DFT results

At the DFT-LDA level, a two-dimensional structure of MoSn₂S₆ [R-3] (2 layers) shows a calculated band gap E_g of 0.0 eV. According to hybrid DFT (HSE06), ordered Ba₀.₅Sr₀.₅TiO₃ [P4/mmm] has a calculated band gap E_g of 3.2 eV. When Ba0.5Sr0.5TiO3 (alloy, Pm-3m) is measured, the optical gap is 3.96 eV (film). At the hybrid DFT (HSE06) level, In₃P₂As [P3m1] shows a calculated band gap E_g of 1.2 eV. At the optB88-vdW level, a sheet of SnSSe [P3m1] (3 layers) shows a calculated band gap E_g of 0.7 eV. Experiment gives SnSSe (alloy, P-3m1) a band gap of 1.59 eV (nanostructure, diffuse reflectance). According to PBE0@PBE, ordered CdTe₀.₂₅Se₀.₇₅ [P-43m] has a calculated band gap E_g of 1.9 eV. According to DFT (PBEsol), AlB₃P₂As₂(11-20) [R3m] (8.5 Å film) has a calculated band gap E_g of 0.3 eV. According to PBE+D3, ordered Cs₀.₇₅Rb₀.₂₅Cl₀.₅Br₀.₅ [I4/mmm] has a calculated band gap E_g of 4.3 eV. At the PBE+D3 level, MgCdZnO₃ [Cmc2₁] shows a calculated band gap E_g of 1.0 eV. At the DFT (PBEsol) level, ZrTaN₂ [C2/m] shows a calculated band gap E_g of 0.0 eV. At the MS2 level, Pb₂LaNbS₆ [Pmm2] shows a calculated band gap E_g of 0.5 eV. According to hybrid DFT (HSE06), alpha-ThSiO₄(110) (10.1 Å film) has a calculated band gap E_g of 5.8 eV. At the PBEsol+D3(BJ) level, Cu₂As(001) [P4/nmm] (5.9 Å film) shows a calculated band gap E_g of 0.0 eV. At the HSE06@PBE level, the (100) surface of HfO2 [P42/nmc] (3.6 Å film) shows a calculated band gap E_g of 5.6 eV. When bulk HfO2 (phase not stated) is measured, the band gap is 6.0 eV. At the HSE06@PBE level, alpha-cristobalite GeO₂(001) [P4₁2₁2] (7.2 Å film) shows a calculated band gap E_g of 3.8 eV. In experiments on bulk GeO2 (rutile, P42/mnm), the band gap is 4.68 eV. According to DFT (r2SCAN), GdPt₃(111) [Pm-3m] (9.4 Å film) has a calculated band gap E_g of 0.0 eV. According to DFT (PBE), ordered PbSi₁.₂₅Ge₀.₇₅ [P3m1] has a calculated band gap E_g of 0.0 eV.